C23H6F10O2S2 (P-1): theory against experiment

Volume. Calculations give 11.34 Å³/atom with rVV10. In the lab it is 12.06 Å³/atom (293 K, diffraction).